Calculated properties

With HSE06 hybrid DFT, we obtain for Te substituting for Br (site 1 of 2) in Cs4HBr3 (Cmmm) (16.7% Te) a calculated largest E_g near the Fermi energy of 3.004 eV and a net spin magnetic moment per cell of 1 μ_B.
With r2SCAN meta-GGA, we obtain for a (001)-oriented slab of LiYbO₂ (thickness ~7 Å, Y replacing the outermost Yb atoms) (remark: 4f levels left out) an IP of 4.90 eV.
Calculations on MgCdS₂(100) surface (Pna2₁) (3.5 Å thick film) with HSEsol yield a calculated minimum direct energy gap of 3.802 eV.
Calculations on Ag_Zn in monoclinic ZnWO₄ (1/4 substitution) with r2SCAN meta-GGA yield a net spin magnetic moment per cell of 1 μ_B and a largest local magnetic moment (spin contribution) of 0.492 μ_B.
With r2SCAN meta-GGA, we obtain for Mg₂Ir₃Zn₆(100) surface (C2/m) (8.6 Å thick film) a surface energy σ of 1.51 J m⁻².
With DFT (PBEsol), we obtain for Au₂Ag₃(001) surface (Immm) (21.5 Å thick film) a work function of 4.24 eV.
Calculations on MgMn₂O₈ (P3̄m1) with r2SCAN+D3(BJ) yield a calculated bandgap energy of 1.83 eV.
With r2SCAN meta-GGA, we obtain for a neutral Sc vacancy (next to 1 Co, 4 Pd, 6 Sc and 3 Zn) in Sc4CoPd2Zn (R-3m) (32-atom cell) an electronic DOS in a window of about ±0.4 eV centered on the Fermi energy of 0.566 states/eV per atom.
Calculations on CrRu₃(0001) surface (P6₃/mmc) (6.3 Å thick film) with DFT-LDA yield a magnetic moment per atom of 0.14 μ_B/atom.
Calculations on Li₄NbFe₃O₁₂ (P2) with HSE06 hybrid DFT (remark: not the ground state) yield a calculated largest E_g near the Fermi energy of 1.149 eV, a calculated HOMO-LUMO gap of 1.149 eV and a largest local magnetic moment (spin contribution) of 2.701 μ_B.
With r2SCAN meta-GGA, we obtain for MgAgCuIn(110) surface (F4̄3m) (9.2 Å thick film) (remark: doubtful: the cells may differ in a second way, such as a distortion that only some of them made, so their differences needn't come from the stated change) a work function of 4.20 eV.
Calculations on BaGa₂Si₂ (Cmcm) with r2SCAN meta-GGA yield an a-axis length of 4.281 Å, a length of lattice vector b of 10.74 Å and a unit cell dimension c of 9.972 Å.
With HSE06 hybrid DFT, we obtain for ZrTiO₄(100) surface (P4̄2₁m) (9.4 Å thick film) a calculated bandgap energy of 4.62 eV. Measurements on bulk ZrTiO4 (alloy, Pbcn) find a band gap of 3.65 eV (diffuse reflectance at room temperature).
With r2SCAN meta-GGA, we obtain for a neutral Co-on-Si antisite (site 1 of 3) in Mn3Co8Si5 (Pm-3m) (32-atom cell, from the pure elements) a formation energy E_f of 0.70 eV.
With EV93, we obtain for Zn_Al (6-fold site) in a sheet of Al₂S₃ (1/8 substitution) a net spin magnetic moment per cell of 1 μ_B and a largest local magnetic moment (spin contribution) of 0.195 μ_B.
With mBEEF, we obtain for Zn_Al in AlSnO₃ (P3̄1m) (1/6 substitution) (remark: doubtful: it includes the strain energy of another functional's geometry) a substitution energy of 6.79 eV.